First-principles data

Compound & Space group & System & Theory & Remark & Result & experiment \\
\hline
Lu$_2$C$_3$N$_6$ & C2/m & - & PET-MAD-S 1.6 (machine-learned potential) & - & lowest Γ-point phonon frequency excluding acoustic modes (imaginary reported as negative) 76.76 1/cm; isotropic average of the lattice thermal conductivity tensor at room temperature 6.455 W m-1 K-1; average κ$_L$ at room temperature (isotopically pure) 6.457 W m-1 K-1 & - \\
Ga5N2P3 & R3m & - & r2SCAN & without LO-TO splitting & ω$_{max}$(Γ) 635 1/cm & - \\
Lu$_2$In$_2$GaN$_5$ & R$\bar{3}$m & - & PBEsol & - & elastic stiffness coefficient c$_{13}$ 98.52 GPa; elastic stiffness coefficient c$_{33}$ 348.6 GPa; elastic stiffness coefficient c$_{44}$ 76.75 GPa; isotropic Poisson ratio (VRH) 0.309; polycrystalline longitudinal elastic wave velocity v$_l$ 5.490 km/s; shear sound speed (polycrystalline) 2.885 km/s & - \\
Sn5Se4Te & I4/mmm & - & PBEsol & - & ΔH$_f$ -0.4 eV/atom & - \\
MgMnPt2 & Pmmm & +2.25% uniaxial strain along [110] & PBEsol & - & density of states within about 0.4 eV of the Fermi energy 0.378 states/eV per atom; maximum phonon frequency at Γ (simulation cell) 309.9 1/cm; highest spin magnetic moment among all atomic sites 3.883 μB; uniaxial stress σ (positive in tension) 2.698 GPa & - \\
linzhiite (FeSi$_2$) & - & -1% uniaxial strain along [001] & PBEsol & - & mean atomic volume 12 A^3/atom & unstrained FeSi2 (P4/mmm): volume = 12.88 Å³/atom (diffraction) \\
TiV$_2$Ru & F$\bar{4}$3m & - & WC & - & density of states within about 0.2 eV of the Fermi energy 1.151 states/eV per atom; average v$_F$ 3.746 10⁵ m/s & - \\
B$_2$PAs & P$\bar{4}$m2 & at 16 GPa & r²SCAN+D3(BJ)-ATM & - & calculated direct band gap 1.388 eV & - \\